According to DFT (PBEsol), LiCo2 [P6_3/mmc] has a density of electronic states g(E) within roughly 0.4 eV on either side of the Fermi level of 1.000 states/eV per atom, a spin polarisation near the Fermi level of -54.91 % and a largest atomic spin magnetic moment of 1.633 Bohr magnetons.
At the DFT (PBE) level, WMo2AlN4 [Cm] shows an a-axis lattice constant of 12.33 Å, a b of 3.087 Å, a lattice parameter c of 5.849 Å, a ρ of 7.604 g/cm3, a mean NN distance of 1.940 Å and a conventional unit-cell parameter β of 115.8 °.
According to DFT (PBE), a BiGaO3(001) slab [C2/m] (slab thickness = 20.7 Å) has an ionisation energy of 5.03 eV.
According to SevenNet-l3i5+D3(BJ) (machine-learned potential), Sr2NF [R-3m] (remark: without LO-TO splitting) has a highest Γ-point phonon frequency of 396 cm⁻¹.
In experiments on YNi (Pnma), a = 7.12 Å (single crystal, single-crystal rotation and Weissenberg X-ray photographs, on the paper's own axes). According to DFT (PBEsol), FeB-type YNi [Pnma] has an a-axis lattice constant of 7.039 Å, a b of 4.068 Å, a lattice parameter c of 5.397 Å, a ρ of 6.344 g/cm3, a mean NN distance of 2.658 Å and a minimum atomic pair distance r_min of 2.480 Å.
According to DFT (r2SCAN), Ca2Pd2In [C2/c] has a formation energy of -0.77 eV atom⁻¹.
At the rigid-ion Morse (force field) level, Ba3SrZr4O12 [Pm] (remark: doubtful) shows a Hill shear modulus of 103.0 GPa, a Young's modulus (Voigt–Reuss–Hill average) of 259.6 GPa, a highest zone-center phonon frequency of the computed cell of 943.0 cm⁻¹, a mixing enthalpy with respect to Pnma SrZrO3 and Pnma BaZrO3 of 5.553 meV/atom, a Poisson's ratio (Voigt–Reuss–Hill average) of 0.261 and a polycrystalline longitudinal sound velocity of 7.294 km s⁻¹.
At the rVV10 level, the neutral molybdenum self-interstitial in TiMoS2Se2 [P3m1] (periodic cell with 24 atoms) shows a density of electronic states g(E) within roughly 0.4 eV on either side of the Fermi level of 0.530 states/eV per atom.
At the PET-OMat-S+D3(BJ) (machine-learned potential) level, antimony on the silicon site in β-trisilicon tetranitride (substitution level 1/18) shows an energy of substitution of 6.12 eV.
According to RPBE+D3, a sheet of Sb4SeTe5 [P2/m] (3 layers) (remark: doubtful) has an orientationally averaged effective hole mass (harmonic average) of 2.370 mₑ.
At the DFT (PBE) level, a titanium orthosilicate(010) slab [Pmn2_1] (slab thickness = 9.0 Å) shows a mean NN distance of 1.807 Å, a geometric slab thickness excluding atomic radii of 8.517 Å and a minimum atomic pair distance r_min of 1.749 Å.
Measurements on the (110) surface of InP (F-43m) find a surface energy of 0.86 J/m² (single crystal, (110) face, indentation bend fracture). According to PBE+D3(BJ), an indium monophosphide(110) slab (slab thickness = 6.3 Å) has a surface energy per unit area of 0.85 J m-2.
According to SCAN, Sr2MoCrO6 [P4/mmm] (remark: not the ground state; doubtful) has a volume of 12.0 Å³/atom.
At the PET-MAD-S 1.6 (machine-learned potential) level, Cd2Zn2S3Te [P3m1] shows a formation energy of -0.74 eV atom⁻¹.
According to PBE+D3(BJ), a two-dimensional structure of Ga3P3H2 [R3m] (1-layer slab) has a thickness d from the bottommost to the topmost atom of 10.12 Å and an a-axis lattice constant of 3.855 Å.
According to DFT (r2SCAN), a ScGa3C3(11-20) slab [P-6m2] (slab thickness = 5.1 Å) has a mean NN distance of 1.984 Å, a geometric slab thickness excluding atomic radii of 3.789 Å and a minimum atomic pair distance r_min of 1.885 Å.